ZrPtS2Se2 (C2/m) (-0.5% biaxial strain in the (100) plane) was studied in LDA, where its volume equals 20.0 A^3/atom.

Within r²SCAN+rVV10, Sn3CuO4 (P4mm) (+3% isotropic strain within the (001) plane) is found to have a volume of 16.7 A^3/atom.

Within r2SCAN, V2Nb3CN4 (Amm2) (+4.5% isotropic strain within the (010) plane) is found to have a volume of 10.8 A^3/atom.

ZrHf2Lu (Pmm2) was studied in PBEsol, where its volume equals 22.9 A^3/atom.

SnMg4SeTe4 (R3m) was studied in LDA, where its volume equals 25.8 A^3/atom.

In3Ag5Sb4 (Pmm2) (-0.8% isotropic strain within the (001) plane) was studied in MACE-MPA-0 (machine-learned potential), where its volume equals 24.3 A^3/atom.

PbSiAs2 (R3m) (at 6 gigapascals) was studied in PET-MAD-S 1.6+D3(BJ) (machine-learned potential), where its volume equals 22.7 A^3/atom.

Experimentally, BiTe (Fm-3m) has a volume of 33.85 Å³/atom (diffraction). BiTe (bismuth monotelluride) (Fm-3m) was studied in LDA, where its volume equals 32.6 A^3/atom.

As measured, SnTe (Fm-3m) has a volume of 31.55 Å³/atom (diffraction). Within PET-OMat-S (machine-learned potential), rocksalt tin telluride (Fm-3m) is found to have a volume of 32.8 A^3/atom.

In experiments on unstrained Hg2La (P6/mmm), the volume is 25.83 Å³/atom (diffraction). Within PBEsol, Hg2La (P6/mmm) (-1% isotropic strain within the (0001) plane) is found to have a volume of 25.2 A^3/atom.

NbWSSe3 (P3m1) (-0.5% biaxial strain in the (0001) plane) was studied in PBE+D3(BJ), where its volume equals 19.6 A^3/atom.

Within PET-OMat-S (machine-learned potential), AlBN2 (R3m) (at 5 GPa) is found to have a volume of 8.2 A^3/atom.

In experiments on CuCl (P63mc), the volume is 21.25 Å³/atom (diffraction). Within GFN1-xTB (tight binding), wurtzite CuCl (P63mc) is found to have a volume of 20.9 A^3/atom.

Measurements on NiSi (Pnma) find a volume of 12.09 Å³/atom (diffraction). Within PBE, epsilon-FeSi-type nickel monosilicide is found to have a volume of 11.5 A^3/atom.

ordered InP0.5As0.5 (R3m) was studied in GFN1-xTB (tight binding), where its volume equals 27.2 A^3/atom.

Within PET-OMat-S (machine-learned potential), Ga4Al2PAs5 (Cm) (+1.5% biaxial strain in the (100) plane) is found to have a volume of 23.8 A^3/atom.

Within MACE-MPA-0 (machine-learned potential), ordered Hf0.25Zr0.5Ti0.25O2 (I-42m) (-3% isotropic strain within the (110) plane) is found to have a volume of 11.1 A^3/atom.

In the lab, RuTe2 (Pa-3) shows a volume of 21.75 Å³/atom (diffraction). Within PBE, pyrite-type ruthenium ditelluride is found to have a volume of 22.5 A^3/atom.

TlKTeCl6 (P42/mmc) (at 3 gigapascals) was studied in PET-OMat-S (machine-learned potential), where its volume equals 26.6 A^3/atom.

Experiment gives PtTe2 (P-3m1) a volume of 24.43 Å³/atom (diffraction). Within r²SCAN+rVV10, 1T-platinum ditelluride is found to have a volume of 25.1 A^3/atom.

ScIn2GaN4 (Cm) (-0.5% biaxial strain in the (001) plane) was studied in LDA, where its volume equals 13.8 A^3/atom.

Within PBE+D3(BJ), ordered NaGaSe1.5Te0.5 (P3m1) is found to have a volume of 24.6 A^3/atom.

Within PET-OMAD-S (machine-learned potential), ordered Ta0.2Nb0.8C (P-6m2) is found to have a volume of 11.3 A^3/atom.

Zn2PbGeO6 (R3) was studied in PBEsol, where its volume equals 11.0 A^3/atom.